Q: What does revTPSS give for Sc2Cd3SnO8 (space group Cm) (+3% uniaxial strain along [001], other dimensions held)?
A: The electron band mass is 0.29 m_0.

Task: estimate the r²SCAN+rVV10 result for Ca2SbBr (space group P-6m2).
Answer: calculated minimum direct band gap 1.693 eV

Task: estimate the PBEsol result for a 2D sheet of InGaSe2 (remark: doubtful).
Answer: VBM depth below vacuum 5.87 eV

Q: What does PBEsol give for a sheet of GeS (remark: doubtful: it relaxed to a cell whose proportions differ from the given one's by over 8%)?
A: The VBM depth below vacuum is 4.63 eV.

Q: What does PBE give for HfTa2C3 (space group P2/m)?
A: The mean density of states in a window of roughly ±0.4 eV centred on E_F is 0.283 states/eV per atom.

Q: What does PBEsol give for BaFe2S4 (space group P6_322) (+2% uniaxial strain along [11-20], other dimensions held)?
A: The average nearest-neighbour interatomic distance is 2.331 Å, the smallest first-neighbour distance of barium is 3.330 Å and the longest center-to-vertex distance in the Ba coordination polyhedron is 3.528 Å.

Q: What does HSEsol give for TiSiO4 (space group Imm2)?
A: The calculated minimum direct band gap is 5.601 eV.

Task: estimate the PBEsol result for Al3In2P3Sb2 (space group Cm).
Answer: enthalpy of formation -0.23 eV per atom

Q: What does r2SCAN give for TiNbRu4Al2 (space group R-3m) (-1% biaxial strain in the (0001) plane)?
A: The cell volume per atom is 14.1 Å³/atom.

Task: estimate the LDA result for ScPb2NbO6 (space group Pmm2).
Answer: calculated minimum direct band gap 2.276 eV
Measurements on ScPb2NbO6 (alloy, Pm-3m) find a band gap of 3.2 eV (optical absorption edge).

Task: estimate the PBEsol result for LiIn (space group Fd-3m).
Answer: unit-cell parameter a 6.772 Å, mass density 5.209 g/cm^3 and average nearest-neighbour interatomic distance 2.932 Å
Experiment gives it a = 6.8 Å (B32) and a density of 5.158 g/cm³ (single crystal, 293 K).

Q: What does PET-OMat-S (machine-learned potential) give for gamma-tungsten trioxide (remark: doubtful)?
A: The cell volume per atom is 14.3 Å³/atom.
Measurements on it find a volume of 13.24 Å³/atom (diffraction).

Q: What does PBE give for Mg2SnGeO6 (space group R3) (-0.5% biaxial strain in the (0001) plane)?
A: The calculated minimum direct band gap is 3.155 eV.

Q: What does WC give for CaCdAsI (space group Pmm2) (on the lattice of CaMgAsI) (remark: doubtful)?
A: The reciprocal of the direction-averaged inverse hole effective mass is 1.671 m_0.

Task: estimate the PBE+U result for Li2AgVO4 (space group Pmn2_1).
Answer: largest local spin magnetic moment μ_spin 0.000 Bohr magnetons

Q: What does PBE give for HgZnS2 (space group P3m1)?
A: The unit-cell parameter a is 4.022 Å, the unit cell dimension c is 6.686 Å, the mass density is 5.851 g/cm^3 and the average nearest-neighbour interatomic distance is 2.419 Å.

Task: estimate the r2SCAN result for a 2D sheet of WMoTe4 (-0.8% biaxial strain in its plane).
Answer: VBM depth below vacuum 4.92 eV

Task: estimate the HSE06 result for Mn3SSe2 (space group C2/m) (+4.5% biaxial strain in the (010) plane).
Answer: calculated bandgap 2.01 eV

Q: What does SCAN give for CSi3 (space group R3)?
A: The calculated bandgap is 0.78 eV.

Q: What does PBE give for Ti4VAl2B3 (space group R-3m)?
A: The cell volume per atom is 13.9 Å³/atom.

Q: What does MEAM (force field) give for MoPt2 (space group Immm) (+2.4% biaxial strain in the (001) plane)?
A: The cell volume per atom is 15.3 Å³/atom.
As measured, unstrained MoPt2 (Immm) has a volume of 14.77 Å³/atom (diffraction).

Task: estimate the PBE result for Nb2VRe (space group P2/m) (-1% uniaxial strain along [010]).
Answer: mean density of states in a window of roughly ±0.2 eV centred on E_F 0.727 states/eV per atom and mean Fermi velocity ⟨v_F⟩ 5.297 10⁵ m/s

Q: What does r2SCAN give for Ga2PAs (space group P-4m2)?
A: The G_VRH is 52.57 GPa, the isotropic Young's modulus in the Voigt–Reuss–Hill (VRH) scheme is 129.4 GPa, the C11 is 159.3 GPa, the C12 is 25.58 GPa and the C13 is 55.17 GPa.

Q: What does r2SCAN give for NiCoSi4 (space group R-3m) (at 1.5 GPa)?
A: The unit-cell parameter a is 3.757 Å, the unit cell dimension c is 18.45 Å, the mass density is 5.078 g/cm^3, the average nearest-neighbour interatomic distance is 2.284 Å and the ⟨d_NN⟩ (Ni site, 8-fold coordination) is 2.320 Å.

Q: What does PBEsol give for PtCuGa (space group F-43m)?
A: The mean density of states in a window of roughly ±0.2 eV centred on E_F is 0.405 states/eV per atom and the mean Fermi velocity ⟨v_F⟩ is 9.279 10⁵ m/s.

Task: estimate the PBEsol result for Na2O6IBr (space group Cm).
Answer: cell volume per atom 21.0 Å³/atom

Task: estimate the MACE-MPA-0 (machine-learned potential) result for strontium aluminum niobate (Sr2AlNbO6) (space group P4/mmm).
Answer: cell volume per atom 12.5 Å³/atom

Q: What does PBEsol give for scandium tantalate (ScTaO4) (space group P-4m2) (at 3 GPa)?
A: The unit-cell parameter a is 3.471 Å, the unit cell dimension c is 5.096 Å, the mass density is 7.841 g/cm^3, the average nearest-neighbour interatomic distance is 2.012 Å, the smallest first-neighbour distance of tantalum is 1.978 Å and the longest center-to-vertex distance in the Ta coordination polyhedron is 1.978 Å.

Task: estimate the HSE06 result for a sheet of CrOBr (on the lattice of CrOCl).
Answer: net magnetization 1.00 μB/atom

Task: estimate the PW91 result for RhCo (space group R-3m) (remark: not the ground state; doubtful: it includes the strain energy of another functional's geometry).
Answer: energy difference ΔE with respect to the Cmmm phase -138.8 meV atom⁻¹

Q: What does MS2 give for Rh (space group Fm-3m) (at 15 GPa)?
A: The cell volume per atom is 13.0 Å³/atom.
In experiments on Rh (Fm-3m) at ambient pressure, the volume is 13.75 Å³/atom (diffraction).

Q: What does PBEsol give for Sr2HfTiO6 (space group P4/mmm) (-2.4% biaxial strain in the (001) plane, other dimensions held)?
A: The direction-averaged in-plane stress σ_ip (positive for tension) is -12.59 GPa.